First-principles data

Ba3NiSb2O9 (space group P63mc) by HSEsol (remark: in its own antiferromagnetic order) => magnetization M 0.00 Bohr magnetons per atom
LaRu4P12 (space group No. 204) by rev-vdW-DF2 => enthalpy of formation -0.72 eV/atom
Mn2Mo3O8 (space group No. 186) by BLYP => enthalpy of formation -1.93 eV/atom
Co3S4 (space group No. 227) by r2SCANh => enthalpy of formation -0.60 eV/atom [expt.: formation enthalpy = -359 kJ/mol, or -0.5315 eV/atom (cubic, 298 K)]
CsLu7Se11 (space group No. 64) by BLYP => atomic volume 30.7 Å³/atom [expt.: volume = 28.19 Å³/atom (293 K, diffraction)]
skutterudite IrAs3 by r2SCAN+D3 => bulk modulus B 149 GPa [expt.: bulk modulus = 150 GPa (skutterudite)]
aragonite (CaCO3) by revPBE+D3 => static k value 10.8 [expt.: static permittivity = 8.67 (aragonite, at 1 MHz)]
forsterite (Mg2SiO4) by B3LYP => atomic volume 10.5 Å³/atom [expt.: volume = 10.31 Å³/atom (77 K, diffraction)]